| Formula | Space group | System | measured | Theory | Remark | Result |
|---|---|---|---|---|---|---|
| YIn3GaN5 | R3m | - | - | PBEsol | - | polycrystalline shear modulus in the Voigt-Reuss-Hill approximation 37.76 GPa; VRH Young's modulus 103.6 GPa; stiffness matrix element C11 211.7 GPa; stiffness matrix element C12 100.4 GPa; stiffness matrix element C13 83.25 GPa |
| YPdZn4 | R3m | - | - | PBEsol | without LO-TO splitting | highest optical phonon frequency at Γ 278 1/cm |
| ZrSnSSe3 | Cm | - | - | rVV10 | doubtful: it relaxed to a cell whose proportions differ from the given one's by over 8%; without LO-TO splitting | highest optical phonon frequency at Γ 286 1/cm |
| YAlCO | R-3m | - | - | PBEsol | - | bulk modulus K 162 GPa |
| hexagonal WC | - | -1.5% biaxial strain in the (11-20) plane | unstrained WC (P-6m2): volume 10.32 Å³/atom (diffraction) | r2SCAN | - | atomic volume 10.2 Å³/atom |
| Ti3Se4Te2 | P3m1 | - | - | r2SCAN+rVV10 | doubtful: it includes the strain energy of another functional's geometry | E_f -1.15 eV/atom |
| Mg2GaPN4 | Pmn2_1 | -1.6% biaxial strain in the (001) plane | - | HSE06 | - | calculated minimum direct band gap 4.257 eV |
| Rb2AgInI4 | P2/m | - | - | PET-MAD-S 1.6 (machine-learned potential) | - | bulk modulus K 14 GPa |
| AuNCO | Cmcm | on the lattice of AgNCO | - | TPSSh | - | calculated minimum direct band gap 1.655 eV |
| InNbCu4 | F-43m | - | - | PBEsol | - | calculated VBM–CBM gap 0.00 eV |
| Pt2Rh3Au4 | Fmm2 | - | - | HSE06 | - | calculated VBM–CBM gap 0.00 eV |
| ZrSn2S4Se2 | Cm | +0.75% biaxial strain in the (010) plane | - | HSE06+D3(BJ) | - | lowest zone-centre optic mode frequency (negative when imaginary) 40.76 1/cm |
| Cd2AgInS4 | Cm | - | - | PET-OMAD-S (machine-learned potential) | - | bulk modulus K 58 GPa |
| Al3As2Sb | P63mc | - | - | PBEsol | - | CBM effective mass 0.11 m₀ |
| Sc2GeS4 | R-3m | - | - | PET-OMat-S+D3(BJ) (machine-learned potential) | - | lowest zone-centre optic mode frequency (negative when imaginary) 24.79 1/cm |
| Zr2Pt2GaBi | I-42d | - | - | r2SCAN+rVV10 | - | E_f -0.98 eV/atom |
| Bi2TlO4F | C2/m | - | - | B3PW91 | - | calculated minimum direct band gap 3.089 eV |
| AlInN2 | P-4m2 | +1% uniaxial strain along [100] | - | PBEsol | - | E_strained − E_unstrained 0.839 meV/atom; σ_uniaxial (tensile > 0) 2.132 GPa |
| 2H-Au | - | +1% uniaxial strain along [11-20] | - | PBEsol | - | lowest zone-centre optic mode frequency (negative when imaginary) 37.75 1/cm |
| Ag8Ge | I4/mmm | - | - | optB88-vdW | - | D(E) averaged from about 0.4 eV below to about 0.4 eV above EF 0.277 states/eV per atom |
| CaAl2ZrO6 | R3 | - | - | PBEsol | - | εs 15.4 |
| Mg4RhNi | I422 | - | - | r2SCAN | - | D(E) averaged from about 0.4 eV below to about 0.4 eV above EF 0.432 states/eV per atom; polycrystalline shear modulus in the Voigt-Reuss-Hill approximation 32.54 GPa; VRH Young's modulus 84.30 GPa; stiffness matrix element C11 100.5 GPa; stiffness matrix element C12 68.23 GPa; stiffness matrix element C13 39.28 GPa |
| Pb3S2Se | Cmcm | - | - | PET-OMAD-S (machine-learned potential) | - | lowest zone-centre optic mode frequency (negative when imaginary) 26.97 1/cm |
| FePtSi2 | P4/mmm | - | - | PBEsol | - | stiffness matrix element C12 158.8 GPa; stiffness matrix element C13 189.6 GPa; stiffness matrix element C33 291.5 GPa; stiffness matrix element C44 63.23 GPa; largest on-site spin moment 1.368 Bohr magnetons; Poisson's ratio νH in the Hill approximation 0.371 |